Compound  Space group  Case  Theory  Calculated band gap [eV]  experiment
NiTa2V3  R-3m, #166  -  vdW-DF-cx  0.0  -
HgMgTe5Zn3  R3m, #160  -  GGA-PBEsol  0.5  -
Li2MgSSe3Si  P1, #1  lattice fixed to that of Li2MgGeSe3S  B3LYP  4.2  -
barium oxide (BaO)  P4_2/mnm, #136  -  B3LYP  3.2  BaO (phase not stated): band gap = 3.8 eV (123 to 303 K)
AgGaMg2O4  I-42m, #121  -  r²SCAN50+SOC  5.7  -
Hf4PtRh  P4/mmm  -  LDA  0.0  -
Al2CdZn2  I4/mmm, #139  lattice fixed to that of Zn2InAl2  HISS  0.0  -
CdPSbSr2  Cmc2_1, #36  -  DD-RSH-CAM  1.1  -
CdSb4TeTl4  R3m, #160  -  HSE  0.0  -
AuBa2  R-3m, #166  lattice fixed to that of Ba2Pt  PBEsol+SOC  0.0  -
BaCa2O2S2Sr  P3m1, #156  -  HSE  4.3  -
bismuth niobate (BiNbO4)  Cmc2_1, #36  uniaxially strained by +0.75% along [010]  r²SCAN+D3(BJ)  2.7  BiNbO4 (Pnna): optical gap = 3.08 eV (at an unstated temperature, by diffuse reflectance, on a polycrystal)
Cu3HfTi2  P-3m1, #164  -  HSE  0.0  -
Al4HgSr2Zn3  Amm2, #38  -  HSE  0.0  -
AuCs2I  R-3m, #166  -  HSE  3.5  -
HfN4VZr2  P3m1, #156  -  HSE  0.0  -
LaRh3Al2  P6/mmm  -  HSE  0.0  -
At4Cl3FSr4  I-42m, #121  -  HSE06+D3  4.1  -
O6Sb2SnSr  R3, #146  -  HSE  4.2  -
Sr2Al2Si2PN5  P1  -  GGA-PBEsol  2.7  -
InLaZn3  I4mm, #107  -  LDA  0.0  -
Ag2Sc3Zn  P4/mmm, #123  -  PBEsol+SOC  0.0  -
AgAuSc  P4/mmm, #123  -  optB86b-vdW  0.0  -
Ge2SiSn  P3m1, #156  (0001) in-plane biaxial strain of +3%, no out-of-plane cell relaxation  GGA-PBEsol  0.0  -